Computed values

At the HSE06@PBE level, a two-dimensional crystal of ordered In0.5Ga0.5Te shows a calculated band gap of 2.00 eV.
At the HSE06@PBE level, ordered Sn0.5Ge0.5S0.25Se0.75 in Pm (superlattice with a 4 + 4 repeat) shows a calculated band gap of 0.90 eV.
At the PBE level, TaNbSi2C4 in P3m1 (1 + 1 superlattice) shows a calculated band gap of 0.00 eV.
According to WC, a sheet of SnBiSbTe4 (two layers, parallel, Te over a deeper Te) has a calculated band gap of 0.41 eV.
According to LDA, CuGeO2 in P3m1 has a calculated band gap of 0.00 eV.
According to PBEsol, HfTiNbN3 in P3m1 has a calculated band gap of 0.00 eV.
According to rSCAN, a two-dimensional crystal of GaS has a calculated band gap of 2.86 eV.
According to optB86b-vdW, ordered Ti0.5Zr0.5N in C2/m has a calculated band gap of 0.00 eV.
At the PBE+D4 level, a two-dimensional crystal of MgCl2 shows a calculated band gap of 6.08 eV.
According to HSEsol, ordered Hf0.5Ti0.5O2 in P-4m2 has a calculated band gap of 3.85 eV. When Hf0.5Ti0.5O2 (orthorhombic, Pbcn) is measured, the optical gap is 3.42 eV (film, annealed, indirect allowed transition, XPS Hf:Ti 0.38:0.62, optical absorption).
At the RPBE+D3 level, NaBiTe2 in I4_1/amd shows a calculated band gap of 0.43 eV.
According to LDA (VWN), a sheet of HfSe2 (two layers, turned 180°, Se over a deeper Se) has a calculated band gap of 0.29 eV.
According to LDA, ordered InSb0.75P0.25 in P-43m has a calculated band gap of 0.00 eV.
At the PBEsol level, Ba2F2IBr in P4mm (superlattice with a 1 + 1 repeat) shows a calculated band gap of 4.19 eV.
According to PBE+D3(BJ), ordered W0.5Mo0.5SeTe in P3m1 has a calculated band gap of 0.61 eV.
At the PBE+D3 level, InAlN2 in Cm shows a calculated band gap of 1.21 eV. Measurements on Al0.5In0.5N (alloy, wurtzite, P63mc) find an optical gap of 2.56 eV (film, sputtered on sapphire, degenerate n-type 10^20-10^21 cm-3, Burstein-Moss shifted).
According to HSE06, beta-cristobalite SiO2 in Fd-3m has a calculated band gap of 7.21 eV. Measurements on SiO2 (amorphous, fused silica) find a band gap of 9.0 eV (298 K).
According to PBEsol, Al2Ga2PAs2Sb in Amm2 (1 + 1 superlattice) has a calculated band gap of 0.24 eV.
According to PBE+D3(BJ), a two-dimensional crystal of InBiPBr has a calculated band gap of 0.00 eV.
At the LDA level, a two-dimensional crystal of NbS2 (180°-twisted bilayer, S-on-S stacking) shows a calculated band gap of 0.00 eV.
According to GW (G₀W₀@PBE), ordered GeSe0.5S0.5 in Pmc2_1 has a calculated band gap of 1.21 eV. As measured, GeSe0.5S0.5 (alloy, Pnma) has a band gap of 1.38 eV (polarised absorption and photoreflectance).
At the HSE06 level, a two-dimensional crystal of InSe shows a calculated band gap of 2.49 eV.
According to r2SCAN, RuPtNi2Si2Ge2 in Pm (superlattice with a 1 + 1 repeat) has a calculated band gap of 0.00 eV.
According to r2SCAN, a two-dimensional crystal of MoSeTe (bilayer, 180° twist, Te above a hollow site) has a calculated band gap of 0.75 eV.
At the PBE level, rutile (TiO2) shows a calculated band gap of 1.82 eV. Experimentally, it has a band gap of 3.0 eV (rutile, bulk).
At the HSE06@PBE level, a two-dimensional crystal of MoSe2 (bilayer, 180° twist, Se above a hollow site) shows a calculated band gap of 1.67 eV.
According to PBE, ordered CdS0.5Se0.5 in P3m1 has a calculated band gap of 0.76 eV.
According to GW (G₀W₀@PBEsol), LaYO3 in P3m1 (superlattice with a 1 + 1 repeat) has a calculated band gap of 5.71 eV.
At the HSE06@PBE level, Al2Ga2P2AsSb in Cm (2 + 2 superlattice) shows a calculated band gap of 1.24 eV.
At the PBE+D3(BJ) level, ordered CdS0.5Te0.25Se0.25 in P-4m2 (superlattice with a 2 + 2 repeat) shows a calculated band gap of 0.48 eV.
According to rSCAN, C15 YNi2 has a calculated band gap of 0.00 eV.
According to r2SCAN, MnP-type PdGe has a calculated band gap of 0.00 eV.